We ran DFT-HSE06 on LiNbO3-type ZnSnO3 (space group R3c) and found that its volume is 11.2 Å³/atom.
When TiV2WN2 (space group Imm2) is calculated with PET-OMAD-S (machine-learned potential), the volume is 11.3 Å³/atom.
We ran PET-OMAD-S (machine-learned potential) on Cu4Si (space group I4/m) and found that its volume is 11.5 Å³/atom.
We ran DFT-PBEsol on CaYO4 (space group Cm) and found that its volume is 13.3 Å³/atom.
When LaCo2Pt3 (space group Cmmm) is calculated with HSE12s, the volume is 18.2 Å³/atom.
We ran vdW-DF-cx on Cs2HfBr4ClI (space group I4mm) and found that its volume is 36.1 Å³/atom.
We ran DFT-PBEsol on Mg4GaSn5 (space group P4/mmm) and found that its volume is 23.1 Å³/atom.
When Sr4IrS6 (space group R-3c) is calculated with DFT-r2SCAN, the volume is 24.0 Å³/atom.
When TmPt3 (space group Pm-3m) is calculated with DFT-PBEsol, the volume is 16.5 Å³/atom. Experimentally, it has a volume of 16.48 Å³/atom (diffraction).
When Ti3Cu2AgS8 (space group R-3m) is calculated with N12, the volume is 17.6 Å³/atom.
When monoclinic ZrO2 is calculated with DFT-PBEsol, the volume is 11.6 Å³/atom. Experiment gives ZrO2 (P21/c) a volume of 11.73 Å³/atom (298 K, diffraction).
We ran DFT-PBEsol on Au3Zn2Cu6 (space group C2/m) and found that its volume is 13.3 Å³/atom.
When Cr3Co (space group Immm) is calculated with MACE-MPA-0 (machine-learned potential), the volume is 11.4 Å³/atom.
We ran MACE-MPA-0+D3(BJ) (machine-learned potential) on LiH3O2 (space group C2/m) and found that its volume is 7.8 Å³/atom. Experiment gives LiH3O2 (C2/m) a volume of 7.59 Å³/atom (diffraction).
When ordered ZrSe0.75S0.25 (space group I4mm) is calculated with MACE-MPA-0 (machine-learned potential), the volume is 20.7 Å³/atom.
When Mg5Au4Ge (space group P4/mmm) is calculated with DFT-PBEsol, the volume is 17.6 Å³/atom.